{"compound": "orthorhombic C", "space_group": "Fmmm", "system": "2D slab, 2 layers", "method": "HSE", "calculated band gap [eV]": 0.0, "observed": "C (graphene, P6/mmm): band gap = 0.0 eV (monolayer)"}
{"compound": "corundum-type In₂O₃(0001) slab", "space_group": "R3̄c", "system": "7.3 Å film", "method": "HSE06@PBE", "calculated band gap [eV]": 3.0, "observed": "bulk In2O3 (corundum (α), R-3c): optical gap = 3.7 eV"}
{"compound": "orthorhombic NiGe(010) slab", "system": "5.1 Å film", "method": "optB88-vdW", "calculated band gap [eV]": 0.0}
{"compound": "monoclinic ordered In₀.₅Ga₀.₅Se", "space_group": "Pm", "system": "2D slab, 2 layers", "method": "DFT-LDA", "calculated band gap [eV]": 1.1}
{"compound": "monoclinic W₂MoS₄Se₂", "space_group": "Cm", "system": "2D slab, 1 layer", "method": "r2SCAN+D3(BJ)", "calculated band gap [eV]": 1.8}
{"compound": "GeSe2", "space_group": "I-42d", "method": "LAK", "calculated band gap [eV]": 2.2, "observed": "GeSe2 (amorphous): optical gap = 2.24 eV (298 K, approximate)"}
{"compound": "rhombohedral indium selenide (InSe)", "space_group": "R3m", "system": "2D slab, 2 layers", "method": "PBE+D3(BJ)", "calculated band gap [eV]": 1.1, "observed": "InSe (R3m): band gap = 1.47 eV (nanostructure, 5 layers, 300 K, Photoluminescence)"}
{"compound": "hexagonal zirconium ruthenium vanadium silicide (Zr₃Ru₃VSi₂)", "space_group": "P6̄2m", "system": "(101̄0) slab, 11.5 Å film", "method": "GGA-PBE", "calculated band gap [eV]": 0.0}
{"compound": "rhombohedral SnSb₂Te₄", "space_group": "R3̄m", "system": "2D slab, 1 layer", "method": "DFT-LDA", "calculated band gap [eV]": 0.6}
{"compound": "B2 ScAg(110) slab", "space_group": "Pm3̄m", "system": "7.2 Å film", "method": "r2SCAN+rVV10", "calculated band gap [eV]": 0.0}
{"compound": "orthorhombic indium gallium phosphide (In₂GaP₃)", "space_group": "Imm2", "system": "(100) slab, 6.0 Å film", "method": "HSE06@PBE", "calculated band gap [eV]": 1.1}
{"compound": "ScCd3", "system": "(0001) film, about 10 Å thick, with Ag for the outermost Cd", "method": "HSEsol", "calculated band gap [eV]": 0.0}
{"compound": "argutite (GeO₂)", "system": "(110) slab, 15.7 Å film", "method": "GGA-PBEsol", "calculated band gap [eV]": 1.4, "observed": "bulk GeO2 (rutile, P42/mnm): band gap = 4.68 eV (10 K, optical absorption)"}
{"compound": "monoclinic ordered In₀.₈Al₀.₂P₀.₄As₀.₆(100) slab", "space_group": "C2", "system": "18.7 Å film", "method": "PBE0@PBE", "calculated band gap [eV]": 2.1}
{"compound": "orthorhombic lead tin oxide (PbSnO₂)", "space_group": "Pmm2", "system": "2D slab, 2 layers", "method": "HSE", "calculated band gap [eV]": 1.9}
{"compound": "monoclinic ordered In₀.₂Ga₀.₄Al₀.₄P₀.₄As₀.₆", "space_group": "Pm", "method": "WC", "calculated band gap [eV]": 0.7}